In the lab, ScRh3 (Pm-3m) shows a = 3.903 Å (polycrystal). With optB88-vdW, we obtain for L12 ScRh3 an a of 3.920 Å.